formula & space group & system & method & remark & result & measured \\
\hline
Lu$_{2}$AgO$_{4}$H & No. 11 & - & r2SCAN & - & magnetic moment per atom 0.00 Bohr magnetons per atom & - \\
Sn$_{8}$Mg$_{16}$Ge$_{8}$AsN$_{31}$ & No. 1 & (201)-oriented surface & r2SCAN & may be polar & γ$_{surf}$ 1.69 J m⁻² & - \\
SnZrGe & No. 63 & - & r2SCAN & - & mass density 7.59 g/cm3; formation energy ΔE$_{cp}$ relative to the most competing phases 99 meV per atom; atomization energy per atom 4.76 eV/atom; density of states at the Fermi level 0.25 per eV per atom & - \\
SnBe$_{4}$SrO$_{7}$ & No. 186 & - & r2SCAN+rVV10 & - & magnetic moment per atom 0.00 Bohr magnetons per atom & - \\
BaGe$_{3}$ & No. 194 & - & r2SCAN+rVV10 & - & K$_{0}$ 37 GPa & - \\
EuNdON & No. 123 & - & r2SCAN & 4f moments left out & magnetic moment per atom 1.72 Bohr magnetons per atom & - \\
Pd$_{2}$Ru$_{5}$ & No. 166 & - & r2SCAN & - & K$_{0}$ 277 GPa & - \\
HfLi$_{2}$TeO$_{6}$ & No. 148 & - & r2SCAN & - & magnetic moment per atom 0.00 Bohr magnetons per atom & - \\
Co$_{4}$YSi & No. 187 & - & r2SCAN & - & maximum atomic magnetic moment μ$_{max}$ 1.84 μB; saturation magnetization 0.78 T; modulus of the electron spin polarization P(E$_{F}$) 34 %; energetic preference for ferromagnetism over the lowest-lying alternative ordering 59.3 meV per magnetic atom & Co4YSi (alloy, P6/mmm): saturation moment per atom 0.4491 μB (5 K, SQUID saturation magnetisation); Co4YSi (hexagonal CaCu5-type, P6/mmm): ordered moment 0.56 μB (for Co, 5 K, powder neutron diffraction) \\
Ca2BiVO6 & Cmc21 & (010) surface & r2SCAN & - & γ$_{surf}$ 0.61 J m⁻² & - \\
Cr$_{3}$Al$_{7}$Te$_{14}$ & No. 147 & - & r2SCAN+rVV10 & - & V/N 30.4 Å^3/atom & - \\
Bi$_{3}$Li$_{2}$RbSe$_{6}$ & No. 12 & (001)-oriented surface & HSE06, as a correction to r2SCAN+rVV10 & about 2.1 eV more on a face of like energy & HSE06 E$_{vac}$ − E$_{VBM}$ at the most stable surface 2.63 eV; depth of the HSE06 conduction band minimum below the vacuum level 0.94 eV & - \\
GdLa$_{23}$O$_{32}$Cl$_{8}$ & No. 99 & - & r2SCAN & - & V/N 19.4 Å^3/atom & - \\
Ti$_{7}$Sr$_{8}$SiO$_{24}$ & No. 148 & (10$\bar{1}$4)-oriented surface & r2SCAN & may be polar & γ$_{surf}$ 1.41 J m⁻² & - \\
Hg$_{23}$Se$_{3}$ & No. 156 & - & r2SCAN+rVV10 & - & V/N 26.2 Å^3/atom & - \\
Li14MnO8H & Cm & - & r2SCAN & - & mass density 2.08 g/cm3; formation energy ΔE$_{cp}$ relative to the most competing phases 126 meV per atom; atomization energy per atom 3.87 eV/atom & - \\